Simulation summary

orthorhombic ordered Sn0.5Ge0.5O2(100) surface (Cmmm, orthorhombic), d_slab = 16.3 Å
functional: PBEsol
calculated smallest valence-to-conduction band gap at the same k-point: 0.568 eV

monoclinic ordered Zr0.5Ti0.5O2(001) surface (C2/m, monoclinic), d_slab = 6.5 Å
functional: AM05
calculated smallest valence-to-conduction band gap at the same k-point: 3.558 eV
measured: bulk Zr0.5Ti0.5O2 (alloy, Pbcn): band gap 3.65 eV (diffuse reflectance at room temperature)